Simulation summary

Task: estimate the DFT (PBEsol) result for NbCd (space group Pmma).
Answer: volume 18.4 Å³ per atom

Q: What does PET-MAD-S 1.6 (machine-learned potential) give for K₃ScF₂Cl₄ (space group I4/mmm) (remark: without LO-TO splitting)?
A: The top optical phonon is 487 cm⁻¹.

Q: What does DFT-LDA give for Mo₃VS₇Se (space group P3m1) (-1.5% biaxial strain in the (0001) plane) (remark: doubtful)?
A: The volume is 16.5 Å³ per atom.

Task: estimate the MACE-MPA-0 (machine-learned potential) result for scandium orthoaluminate perovskite (space group Pnma).
Answer: energy relative to the R3 structure -66.48 meV/atom

Task: estimate the PBEsol+D3 result for GaAl₅N₆ (space group P31m) (-2% biaxial strain in the (11-20) plane).
Answer: theoretical smallest direct gap 3.835 eV

Q: What does DFT (PBEsol) give for CsCl-type nickel monoaluminide?
A: The density of states within about 0.2 eV of the Fermi level is 0.422 states/eV per atom and the mean Fermi velocity is 6.967 10⁵ m/s.

Q: What does rSCAN give for cubic strontium titanium trioxide (space group Pm3̄m)?
A: The theoretical band gap is 2.27 eV.
Experimentally, SrTiO3 (Pm-3m) has a band gap of 3.27 eV (perovskite).

Q: What does PET-OMAD-S (machine-learned potential) give for ordered Al₀.₇₅In₀.₂₅N (space group I4/mmm)?
A: The elastic constant C44 is 205.3 GPa, the Poisson's ratio (Hill average) is 0.226, the longitudinal speed of sound in a polycrystal is 8.922 km/s, the transverse speed of sound in a polycrystal is 5.311 km/s and the elastic Debye temperature is 825.6 K.

Q: What does DFT-LDA give for AlB₃As₄ (space group Imm2)?
A: The theoretical smallest direct gap is 0.693 eV.

Q: What does DFT (PBEsol) give for zircon-type BNbO₄?
A: The mean electron mass is 5.46 electron masses.

Q: What does DFT (PBEsol) give for YBiIn2O6 (space group P-3m1) (+1.5% biaxial strain in the (0001) plane)?
A: The hole mass (harmonic mean over directions) is 1.711 m_e, the energy relative to the unstrained cell is 4.068 meV/atom and the mean in-plane stress, positive in tension is 2.950 GPa.

Task: estimate the DFT (PBEsol) result for Co₆ZrSiGe₅ (space group P6mm) (at 10 GPa).
Answer: density of states within about 0.4 eV of the Fermi level 0.649 states/eV per atom

Task: estimate the DFT (PBE) result for chromous orthosilicate (space group Fddd) (+3% uniaxial strain along [001], other dimensions held).
Answer: mean distance to the nearest neighbour 1.765 Å, shortest distance from Si to its first shell of neighbours 1.657 Å and longest distance from Si to its first shell of neighbours 1.657 Å

Task: estimate the PBE+D4 result for AuBiO₂ (space group P4mm) (remark: doubtful).
Answer: density of states within about 0.2 eV of the Fermi level 0.186 states/eV per atom

Task: estimate the PET-OMat-S (machine-learned potential) result for La₂RuAlO₆ (space group R3̄).
Answer: lowest optical phonon at the zone centre (negative if imaginary) 94.36 cm⁻¹

Q: What does DFT (PBEsol) give for BaIn4 (space group I4/mmm)?
A: The volume is 29.3 Å³ per atom.

Task: estimate the DFT (PBE) result for a 2D form of molybdic anhydride (-1.2% biaxial strain in its plane).
Answer: theoretical smallest direct gap 2.371 eV

Task: estimate the SCAN result for ScRh (space group Pm3̄m) (on the lattice of YRh) (remark: doubtful).
Answer: mean Fermi velocity 4.625 10⁵ m/s

Task: estimate the PET-OMat-S (machine-learned potential) result for Ni₃Pd₃Sn₂ (space group Pm).
Answer: lowest optical phonon at the zone centre (negative if imaginary) 77.98 cm⁻¹

Q: What does DFT (PBE) give for ordered Hf₀.₅Zr₀.₅N (space group C2)?
A: The density of states within about 0.4 eV of the Fermi level is 0.305 states/eV per atom.

Task: estimate the DFT (PBE) result for K3Cd2Cl7 (space group I4/mmm) (-1.5% biaxial strain in the (100) plane) (remark: doubtful).
Answer: hole mass (harmonic mean over directions) 1.775 m_e

Task: estimate the DFT (PBE) result for In₂AsAlN₄ (space group Pm).
Answer: mean distance from the As site to its 4 nearest neighbours 2.277 Å

Task: estimate the DFT (PBE) result for trizinc diphosphide (space group Pn3̄m) (at 12 GPa).
Answer: density of states within about 0.2 eV of the Fermi level 0.113 states/eV per atom

Task: estimate the MACE-MPA-0 (machine-learned potential) result for Ag2In (space group P63/mmc).
Answer: volume 19.8 Å³ per atom

Task: estimate the r2SCAN meta-GGA result for orthorhombic platinum monosilicide (space group Pnma).
Answer: volume 15.1 Å³ per atom
Measurements on it find a volume of 14.95 Å³/atom (diffraction).

Task: estimate the DFT-LDA result for ordered ZnSe₀.₅Te₀.₅ (space group P3m1) (at 8 GPa).
Answer: theoretical smallest direct gap 0.679 eV
In the lab, ZnSe0.5Te0.5 (alloy, F-43m) at ambient pressure shows a band gap of 2.12 eV.

Q: What does MACE-MPA-0 (machine-learned potential) give for SnCO₄ (space group P4/nbm) (remark: without LO-TO splitting)?
A: The top optical phonon is 920 cm⁻¹.

Q: What does DFT (PBE) give for Si₃C₂ (space group Imm2) (at 20 GPa)?
A: The longest distance from Si to its first shell of neighbours is 2.750 Å and the change in volume is -12.82 %.

Task: estimate the DFT (PBE) result for Co3NiCu (space group R3m) (-0.8% uniaxial strain along [0001]).
Answer: density of states within about 0.2 eV of the Fermi level 0.898 states/eV per atom, spin polarisation near the Fermi level -64.97 % and largest spin moment on one atom 1.615 μB

Q: What does DFT-LDA give for 2H-tungsten(IV) selenide (+1% biaxial strain in the (0001) plane)?
A: The static permittivity is 13.2.
Measurements on unstrained WSe2 (P63/mmc) find a static permittivity of 9 (along c).

Task: estimate the DFT (PBE) result for ordered In₀.₇₅Ga₀.₂₅S (space group Cmmm).
Answer: theoretical band gap 0.00 eV

Task: estimate the PBE+U result for SrMn₃V₄O₁₂ (space group C2/m).
Answer: volume 10.9 Å³ per atom